compound	symmetry	observed	method	mean atomic volume [Å³/atom]
monoclinic ZrReS$_{4}$	C2/m	-	rVV10	21
orthorhombic Sc$_{4}$ZrN$_{5}$	Immm	-	DFT-PBEsol	11
orthorhombic PtZn	Pmmn	PtZn (P4/mmm): volume = 14.40 Å³/atom (diffraction)	DFT-PBEsol	14
tetragonal MoNi$_{8}$	I4/mmm	-	MACE-MPA-0 (machine-learned potential)	11